First-principles data

GaInN2 (R-3m, rhombohedral); GGA-PBEsol; V/N 11.0 Å3/atom
perovskite cesium cadmium fluoride; GGA-PBEsol; V/N 17.9 Å3/atom
NaZnP (P4/nmm, tetragonal); GGA-PBEsol; V/N 18.3 Å3/atom
TaW2N3 (P-62m); AM05; V/N 10.2 Å3/atom
rock-salt YAs (Fm-3m); GGA-PBEsol; V/N 23.7 Å3/atom; vs measured: volume 24.21 Å³/atom (diffraction)
Cs2LiBiCl6 (Fm-3m, cubic); r²SCAN; V/N 29.7 Å3/atom
galena (PbS) (Fm-3m); LAK; V/N 28.1 Å3/atom; vs measured: volume 26.15 Å³/atom (diffraction)
RuGe2 (I4/mmm); r²SCAN; V/N 15.1 Å3/atom
AlRu (P6_3/mmc, hexagonal); vdW-DF-cx; V/N 13.9 Å3/atom; vs measured: AlRu (Pm-3m): volume 13.39 Å³/atom (diffraction)
MgCdS2 (P3m1, trigonal), under uniaxial strain of +3% in the [0001] direction; PBE+D3(BJ); V/N 23.9 Å3/atom
NiAs-type PtBi (P63/mmc); PET-OMAD-S (machine-learned potential); V/N 22.6 Å3/atom; vs measured: volume 22.13 Å³/atom (diffraction)
TiTa3 (Cmmm, orthorhombic); EAM (force field); V/N 18.0 Å3/atom